Calculated properties

We ran LDA on LiAlTe2 (space group R-3m) (remark: doubtful: the gap is so narrow that the bands may be crossed or inverted) and found that its calculated lowest direct band-gap energy E_dir is 0.609 eV.

When AuSn₂ (space group Fm3̄m) (on the lattice of AuIn2) is calculated with PBE, the near-Fermi-level density of states (DOS, window half-width ≈ 0.2 eV) is 0.529 states/eV per atom, the Fermi velocity averaged over the Fermi surface is 9.781 10⁵ m/s, the single-crystal elastic constant C11 is 116.3 GPa, the single-crystal elastic constant C12 is 75.40 GPa and the single-crystal elastic constant C44 is -1.66 GPa.

When a sheet of MoSTe is calculated with PBE (remark: doubtful), the CBM depth below vacuum is 4.14 eV.

When rock-salt SeSr (space group Fm3̄m) (at 2 GPa) is calculated with SCAN, the calculated bandgap is 2.56 eV. Measurements on SeSr (NaCl type, Fm-3m) at ambient pressure find an optical gap of 3.73 eV (300 K, absorption edge).

We ran GW (G₀W₀@LDA) on 3C-CSi and found that its calculated bandgap is 2.26 eV. Experiment gives it a band gap of 2.39 eV (cubic, 300 K).

We ran rVV10 on molybdomenite (O₃PbSe) (+0.8% biaxial strain in the (001) plane) and found that its lowest zone-center optical phonon frequency (negative if imaginary) is 49.21 1/cm.

We ran PW91 on CuTaS3 (space group Pnma) (+2.4% biaxial strain in the (001) plane) and found that its electron effective mass m* is 1.15 m₀.

We ran PET-OMat-S (machine-learned potential) on C₅Ti₃W₃ (space group Cm) and found that its E_form is -0.52 eV per atom.

When wurtzite SZn (space group P6₃mc) is calculated with PBEsol, the static dielectric constant κ is 8.8. Measurements on SZn (cubic, F-43m) find a static permittivity of 8.32.

When TeZn (space group F4̄3m) (-0.8% uniaxial strain along [001]) is calculated with PBE0, the calculated lowest direct band-gap energy E_dir is 2.478 eV. In experiments on unstrained TeZn (F-43m), the band gap is 2.3 eV (bulk).

When NiPtSi (space group P3m1) is calculated with MACE-MPA-0 (machine-learned potential) (remark: without LO-TO splitting), the highest-frequency Γ mode without LO–TO splitting is 350 1/cm.

We ran r2SCAN on GeHf₂ (space group I4/mcm) and found that its calculated bandgap is 0.00 eV. Experiment gives it a band gap of 0 eV (metallic, no gap).

We ran HSE06 on a sheet of HfSnS4 and found that its ionisation energy is 7.26 eV.

We ran PBEsol on CdHgSe₂ (space group R3m) and found that its mean atomic volume is 28.5 Å³/atom.

We ran GW (G₀W₀@PBE) on InNaS₂ (space group R3̄m) and found that its calculated lowest direct band-gap energy E_dir is 2.983 eV.

We ran PBEsol on HfN₂W (space group P3m1) and found that its a-axis lattice constant is 3.136 Å, its c lattice constant is 6.061 Å, its crystallographic density Dx is 12.56 g/cm³ and its ⟨dNN⟩ is 1.994 Å.

We ran MACE-MPA-0+D3(BJ) (machine-learned potential) on GeO₆TiZn₂ (space group R3) and found that its single-crystal elastic constant C44 is 30.81 GPa, its Poisson's ratio (Voigt–Reuss–Hill average) is 0.363, its aggregate compressional wave velocity VP is 6.545 km s⁻¹, its transverse elastic wave velocity in the polycrystal is 3.035 km s⁻¹ and its Debye temperature derived from elastic moduli is 467.8 K.

When Mn3Fe5 (space group Cmm2) is calculated with LDA (VWN), the magnetization M is 1.53 μ_B/atom.

We ran MACE-MPA-0 (machine-learned potential) on AlBNP (space group Pmc2₁) and found that its arithmetic mean of the Voigt and Reuss shear moduli is 43.53 GPa, its Hill-averaged Young's modulus is 115.3 GPa, its Poisson's ratio (Voigt–Reuss–Hill average) is 0.325, its aggregate compressional wave velocity VP is 7.649 km s⁻¹, its transverse elastic wave velocity in the polycrystal is 3.897 km s⁻¹ and its Debye temperature derived from elastic moduli is 568.0 K.

We ran PBE on Mn₃OSn (space group R3̄m) and found that its near-Fermi-level density of states (DOS, window half-width ≈ 0.4 eV) is 0.745 states/eV per atom and its maximum local spin moment is 2.786 μB.

When Mo2S2SeTe (space group P3m1) (-3% biaxial strain in the (0001) plane) is calculated with LDA, the total energy per atom referenced to zero strain is 29.08 meV/atom and the mean in-plane normal stress in the tension-positive convention is -8.565 GPa.

We ran PBE on BAl3As4 (space group Amm2) and found that its calculated lowest direct band-gap energy E_dir is 0.431 eV.

We ran SevenNet-l3i5 (machine-learned potential) on BaCaHf₂O₆ (space group P4/mmm) and found that its mean atomic volume is 14.3 Å³/atom.

We ran PBEsol on Ge₃S₂Se₂Sn (space group Pm) (+3% biaxial strain in the (001) plane) and found that its calculated lowest direct band-gap energy E_dir is 1.007 eV.

When O₂Sn (space group Fddd) is calculated with SevenNet-0 (machine-learned potential), the mean atomic volume is 23.5 Å³/atom. In the lab, O2Sn (P42/mnm) shows a volume of 11.91 Å³/atom (diffraction).

When melilite-type Ba₂CdGe₂O₇ (on the lattice of Ba2ZnGe2O7) is calculated with PBEsol, the calculated lowest direct band-gap energy E_dir is 2.994 eV.

When Ag₅CuSn₂ (space group Pm) (+3% biaxial strain in the (001) plane) is calculated with PBE (remark: doubtful), the mean in-plane normal stress in the tension-positive convention is 3.374 GPa.

We ran PET-OMat-S (machine-learned potential) on Tl2MnCoBr6 (space group P-3m1) and found that its lowest zone-center optical phonon frequency (negative if imaginary) is -29.86 1/cm.

We ran PET-OMat-S+D3(BJ) (machine-learned potential) on AsIS (space group Pnma) (+2% biaxial strain in the (001) plane) and found that its mean atomic volume is 27.2 Å³/atom.

When Bi₆SeTe₅ (space group P3m1) is calculated with GFN1-xTB (tight binding), the mean atomic volume is 30.1 Å³/atom.

When Mo₂N₃W (space group P3̄m1) is calculated with PW91, the near-Fermi-level density of states (DOS, window half-width ≈ 0.4 eV) is 0.460 states/eV per atom.

When ScAlO3 (space group R3c) (+1.5% biaxial strain in the (0001) plane) is calculated with PBEsol, the strain perpendicular to the (0001) plane is -1.152 %.